phenacite-type Ge₃N₄, (0001)-oriented surface, film thickness 4.6 Å | PBEsol | VBM depth below vacuum 6.14 eV
wurtzite AlP in P6₃mc, no. 186, (112̄0)-oriented surface, film thickness 7.8 Å | rSCAN | electron affinity 3.95 eV
Zr₄Hf in P6̄m2, no. 187 | PBEsol | K0 103 GPa
Al₂CuRu in P4/mmm, no. 123, (110)-oriented surface, film thickness 8.6 Å | BLYP | calculated bandgap energy 0.00 eV
PtSnSe₄ in C2/m, no. 12, two-dimensional crystal, 1L | PBE+rVV10L | electron affinity 4.67 eV
GaBPAs in R3m, no. 160, neutral gallium-on-arsenic antisite (Ga_As), 28-atom host supercell, chemical potentials taken from the elemental phases | r2SCAN (remark: doubtful: it includes the strain energy of another functional's geometry) | formation energy E_f 1.35 eV
Si₃C₂Ge in I4̄m2, no. 119 | PBEsol | volume 13.2 Å³ per atom
AlIn₃N₄ in Pm, no. 6 | PBE | isotropic shear modulus μ (Hill approximation) 63.98 GPa | E_Hill 165.9 GPa | Voigt-Reuss-Hill Poisson ratio ν_VRH 0.297 | Vickers hardness (empirical model) 9.661 GPa | polycrystalline longitudinal sound velocity 6.026 km s⁻¹ | speed of sound (shear waves, polycrystal) 3.239 km s⁻¹
Ga₂AlIn₃N₆ in P31m, no. 157 | PBEsol (remark: doubtful) | εs 12.3
TiHf₂N₃ in C2/m, no. 12, neutral vacancy on the hafnium sublattice (V_Hf) (site 1 of 2), 36-atom simulation cell | PBE | density of electronic states g(E) within roughly 0.4 eV on either side of the Fermi level 0.336 states/eV per atom
Mg₂Cl₃Br in P6̄m2, no. 187, (112̄0)-oriented surface, film thickness 10.8 Å | PBEsol | VBM depth below vacuum 6.62 eV
Al4Se3S in P3m1, neutral Al vacancy (site 1 of 4), 32-atom cell, from the pure elements | PBE+D3 (remark: doubtful: it includes the strain energy of another functional's geometry) | formation energy E_f 2.85 eV
CuAu-I ordered InGaAs2 in P-4m2 | HSE06 | calculated bandgap energy 0.69 eV; vs expt.: Ga0.5In0.5As (alloy, F-43m): band gap = 0.81 eV
CuNi in P4/mmm | MEAM (force field) | volume 11.3 Å³ per atom
GaIn₃P₂As₂ in Cm, no. 8, (010)-oriented surface, film thickness 10.4 Å | PBE (remark: doubtful: it includes the strain energy of another functional's geometry) | surface formation energy 0.52 J m-2
GeSe2 in I-42d, (110) surface, 12.9 Å film | r2SCAN+D3(BJ) | VBM depth below vacuum 6.40 eV
GaAlO3 in P1, neutral O vacancy (site 2 of 6), 30-atom cell, from the pure elements | PBE | formation energy E_f 6.27 eV
CrSiTe₃ in R3̄, no. 148, two-dimensional crystal, 2-layer slab | HSEsol | maximum atom-resolved spin moment 3.422 Bohr magnetons
chalcopyrite AgGaS2 in I-42d, (110) surface, 10.2 Å film | r2SCAN (remark: doubtful: it includes the strain energy of another functional's geometry) | surface formation energy 0.46 J m-2
fluorite-type In₂Au | r2SCAN | volume 23.6 Å³ per atom; vs expt.: volume = 22.91 Å³/atom (diffraction)
HfSSe in P3m1, no. 156, two-dimensional crystal, 2-layer slab | PBE+D3(BJ) | cleavage energy 0.43 J m-2
Ge₂SiN₄ in Pm, no. 6, aluminum substituting for germanium (Al_Ge) (site 2 of 4), 1 in every 8 substituted | HSEsol (remark: doubtful) | M_tot per cell 0.002 Bohr magnetons | maximum atom-resolved spin moment 0.220 Bohr magnetons
Fe3PtPd2 in P4/mmm | PET-OMat-S (machine-learned potential) | heat of formation -0.12 eV atom⁻¹
B₂AlAsSb₂ in P3m1, no. 156, (112̄0)-oriented surface, film thickness 7.6 Å | SevenNet-l3i5 (machine-learned potential) | surface formation energy 0.81 J m-2